Simulation summary

Q: What does r²SCAN give for SbO2F in Pnma?
A: The volume is 13 Å³/atom.

When La2GeI2 (P-3m1) is measured, the volume is 37.29 Å³/atom (diffraction).
Q: What does r²SCAN+rVV10 give for La₂GeI₂ in #115?
A: The volume is 35 Å³/atom.

Q: What does r²SCAN+U+rVV10 give for Co(OH)₃ in #19?
A: The volume is 6 Å³/atom.

Task: estimate the r²SCAN+D4 result for CNSeI in #62.
Answer: volume 26 Å³/atom